{"formula": "AlMg2NaS4", "sg": "I-42m, no. 121", "case": "-1.2% isotropic strain within the (100) plane", "xc": "r²SCAN+D3(BJ)", "εs": 6}
{"formula": "BaPBiO6", "sg": "P312, no. 149", "case": "using the BaVBiO6 cell parameters", "xc": "r²SCAN+D3(BJ)-ATM", "remark": "doubtful", "εs": 14}
{"formula": "SnPbNa2Cl6", "sg": "R3, no. 146", "case": "uniaxial strain ε = -3% along [0001]", "xc": "PBEsol", "εs": 18}
{"formula": "SnSrK2Te4", "sg": "I-42m, no. 121", "case": "+1.5% strain along the [100] axis, no transverse cell relaxation", "xc": "r2SCAN", "εs": 10}
{"formula": "GaCd2NaO4", "sg": "I-42m, no. 121", "xc": "PBEsol+U", "remark": "doubtful", "εs": 9}
{"formula": "GaRbCs2F6", "sg": "Fm-3m, no. 225", "xc": "r2SCAN", "εs": 8}
{"formula": "Ga3YN4", "sg": "I-42m, no. 121", "case": "using the InGa3N4 cell parameters", "xc": "PBEsol", "εs": 12}
{"formula": "KCuS", "sg": "Cmcm", "xc": "r²SCAN+D3(BJ)-ATM", "εs": 6}
{"formula": "ordered Mg0.4Zn0.6S", "sg": "Imm2, no. 44", "xc": "r2SCAN", "εs": 8}
{"formula": "In2MgSeS3", "sg": "P1, no. 1", "xc": "r²SCAN+D4", "εs": 8}
{"formula": "CdZnMgSe3", "sg": "P21, no. 4", "xc": "r2SCAN", "εs": 9}
{"formula": "BiZnCaH", "sg": "P3m1, no. 156", "xc": "PBEsol", "remark": "doubtful", "εs": 27}
{"formula": "ordered Al1.5Ga0.5Te3", "sg": "P1, no. 1", "xc": "r2SCAN", "remark": "doubtful", "εs": 10}
{"formula": "ordered Mg0.125Zn0.875O", "sg": "P3m1, no. 156", "case": "+3% isotropic strain within the (0001) plane", "xc": "PBEsol", "remark": "doubtful", "εs": 10}
{"formula": "Zn4Mg4S7Se", "sg": "P3m1, no. 156", "xc": "r2SCAN", "εs": 8}
{"formula": "CaWO4", "sg": "I41/a", "case": "-2% uniaxial strain along [001]", "measured": "unstrained CaWO4 (I41/a): static permittivity 10.7 (powder, microwave permittivity measurement)", "xc": "PBEsol", "εs": 12}